Computed values

## NaGaSe2 (I4/mcm), neutral Se vacancy, 32-atom cell
HSE06@PBE results
computed largest gap near E_F: 1.954 eV
computed energy of the lowest unoccupied state relative to the highest occupied state: 1.954 eV

## cubic TiZrBa2O6 (Fm-3m, cubic), neutral vacant barium site (Va_Ba), 30-atom cell
r2SCAN meta-GGA results
computed largest gap near E_F: 2.812 eV
computed energy of the lowest unoccupied state relative to the highest occupied state: 0.000 eV
experiment: undoped TiZrBa2O6 (alloy, Pm-3m): band gap = 3.3 eV (diffuse reflectance)

## orthorhombic yttrium monoaluminate (YAlO3) (Imma, orthorhombic)
DFT (PBE) results
computed largest gap near E_F: 4.377 eV
computed energy of the lowest unoccupied state relative to the highest occupied state: 4.377 eV

## rhombohedral ZnMgGe2O6 (R3, rhombohedral), substitutional hydrogen impurity at the oxygen site (H_O) (3-fold site), 1 in 24
r2SCAN meta-GGA results
computed largest gap near E_F: 3.821 eV
computed energy of the lowest unoccupied state relative to the highest occupied state: 0.000 eV